* LiGaSi2O6 [No. 14]: G₀W₀@r2SCAN, before the exciton calculated G0W0 band gap without excitonic effects 8.03 eV
* LaAuGa [No. 187]: DFT (r2SCAN) average volume per atom 23.8 Å³ per atom
* NaHfON [No. 166]: DFT (r2SCAN) average volume per atom 12.5 Å³ per atom
* Tm2TeS2 [No. 164]: DFT (r2SCAN) volumetric mass density 6.90 g/cm3, energy relative to competing phases 49 meV per atom
* Ba3Mn9Sb2As6 [Imm2]: r2SCAN+rVV10 average volume per atom 23.4 Å³ per atom
* U4Si3 [No. 12]: DFT-PBE calculated energy band gap 0.00 eV
* LiBeNiCo3O8 [R3m], no spin: r2SCAN+U formation energy per atom -1.52 eV/atom
* Pr4Co2O9 [No. 3]: r2SCAN+U volumetric mass density 7.26 g/cm3, energy relative to competing phases 75 meV per atom
* Bi3Al2Te3I2Br7 [No. 8], NSP calculation: r2SCAN+D4 average volume per atom 37.3 Å³ per atom
* magnesium fluorozirconate (MgZrF6) [No. 163]: r2SCAN0 formation energy per atom -4.07 eV/atom
* La3Zn8 [No. 71]: DFT-PBE K0 58 GPa
* Li3In2 [No. 166]: DFT-PBE formation energy per atom -0.31 eV/atom [expt.: formation enthalpy -130.5 kJ/mol, or -0.2705 eV/atom (298 K, solution calorimetry in liquid tin)]
* CrTcF8 [No. 15]: DFT (r2SCAN) volumetric mass density 3.98 g/cm3, energy relative to competing phases 96 meV per atom, atomization energy per atom 4.17 eV/atom
* argentic oxide (AgO) [No. 14]: hybrid DFT (HSE06) calculated direct band gap 1.09 eV
* SrMoF6 [No. 225]: DFT (r2SCAN) average volume per atom 20.9 Å³ per atom
* Mg6RuO8 [No. 225], double counting: following, kelvin: 1200: PBEsol+DMFT at 1200 K, paramagnetic energy gap from paramagnetic DMFT 1.2 eV, largest long-lived local moment of the paramagnet along a single axis from dynamical mean-field theory 1.7 μ_B, largest equal-time local moment ⟨m_z²⟩^(1/2) from dynamical mean-field theory (DMFT) 2.05 μ_B
* LiC2 [No. 191]: DFT-PBE calculated energy band gap 0.00 eV
* NiRhF6 [No. 148]: r2SCAN+U maximum on-site magnetic moment 1.76 μ_B, magnetisation μ0M 0.37 T, energy gain of the FM state over the most stable alternative spin configuration 5 meV per magnetic atom
* RbFe2S3 [No. 63]: r2SCAN+rVV10 formation energy per atom -0.92 eV/atom
* TaPO2N2 [No. 43]: r2SCAN+rVV10 volumetric mass density 7.44 g/cm3, energy relative to competing phases -8 meV per atom, atomization energy per atom 6.36 eV/atom
* TaOs3C [No. 221]: DFT (r2SCAN) volumetric mass density 19.00 g/cm3, energy relative to competing phases 455 meV per atom, atomization energy per atom 7.81 eV/atom, DOS at the Fermi level 0.53 per eV per atom
* Cr2TiVO8 [No. 44]: r2SCAN+U calculated energy band gap 0.18 eV
* Y3Bi5Se5S7 [Pm]: r2SCAN+rVV10 average volume per atom 24.9 Å³ per atom
* Hg5Al2I2Cl6 [No. 2]: r2SCAN+D4 average volume per atom 31.4 Å³ per atom